HSE06@PBE gives trigonal CaZn2P2 in P-3m1, #164 (+1.5% biaxial strain in the (11-20) plane, other dimensions held) a calculated band gap Eg of 1.52 eV.
r²SCAN gives monoclinic In4PO4I in C2/m, #12 (+3% uniaxial strain along [100]) a cell parameter a of 13.33 angstrom, a unit-cell parameter b of 3.677 angstrom, a unit-cell parameter c of 8.264 angstrom, a mass density of 5.915 g/cm³, an average nearest-neighbor distance ⟨dNN⟩ of 2.271 angstrom and a shortest P nearest-neighbour distance of 2.668 angstrom.
SCAN predicts that monoclinic Pt2AuAg in P2/m, #10 has a calculated band gap Eg of 0.00 eV.
GGA-PBEsol gives hexagonal TiSiC2 in P63mc, #186 (remark: without LO-TO splitting) a highest phonon wavenumber at q = 0 (without LO–TO splitting) of 790 1/cm.
GGA-PBEsol gives monoclinic ScGa2Y3N6 in Cm, #8 (remark: without LO-TO splitting) a highest phonon wavenumber at q = 0 (without LO–TO splitting) of 708 1/cm.
GGA-PBEsol predicts that tetragonal AlFeCo2 in P4/mmm, #123 has a formation energy from the elements of -0.32 eV/atom. Experiment gives AlFeCo2 (alloy, Pm-3m) a formation enthalpy of -90 kJ/mol, or -0.2332 eV/atom (298 K, high-temperature direct synthesis calorimetry).
LDA predicts that monoclinic BaPbN2C2S2Cl2 in Pm, #6 has a calculated smallest valence-to-conduction band gap at the same k-point of 2.809 eV.
r2SCAN+rVV10 gives trigonal Nb2S3Se in P3m1, #156 an electronic density of states near the Fermi level (within about 0.2 eV) of 0.851 states/eV per atom.
GGA-PBE predicts that tetragonal Tm4Mn3Al16 in P4/mmm, #123 has a formation energy from the elements of -0.32 eV/atom.
GGA-PBEsol gives tetragonal AgIrCo2 in P4/mmm, #123 a mass density of 13.36 g/cm³, an average nearest-neighbor distance ⟨dNN⟩ of 2.611 angstrom, a cell parameter a of 3.820 angstrom, a unit-cell parameter c of 3.560 angstrom and a mean bond length between the Ag site and its 12 nearest neighbours of 2.641 angstrom.
GGA-PBEsol gives cubic NiAl2 in Fm-3m, #225 (on the lattice of AuAl2) a bulk modulus K of 46 GPa.
GGA-PBE gives SnF2 in P41212 (+1.6% uniaxial strain along [100], other dimensions held) an E(ε) − E(0) of 0.220 meV per atom and a uniaxial tensile stress (negative in compression) of 0.226 GPa.
GGA-PBE gives B2 WMo in Pm-3m an electronic density of states near the Fermi level (within about 0.2 eV) of 0.542 states/eV per atom, a GH of 134.1 GPa, an E_Hill of 347.4 GPa, a relative total energy (Cmme phase taken as zero) of -17.43 meV per atom, a polycrystalline Poisson's ratio ν (Hill average) of 0.296 and a longitudinal sound velocity vl (polycrystalline) of 5.637 km/s.
PET-OMat-S (machine-learned potential) gives tetragonal Sn2GeSiO8 in I-4, #82 (+0.75% biaxial strain in the (100) plane) an atomic volume of 10.6 Å3/atom.
r²SCAN gives Al3RhN in Pm-3m (on the lattice of Fe3RhN) an electronic density of states near the Fermi level (within about 0.2 eV) of 0.253 states/eV per atom.
LDA gives tetragonal RhIr5Al6 in P4/mmm, #123 (on the lattice of RhCo5Al6) a calculated band gap Eg of 0.00 eV.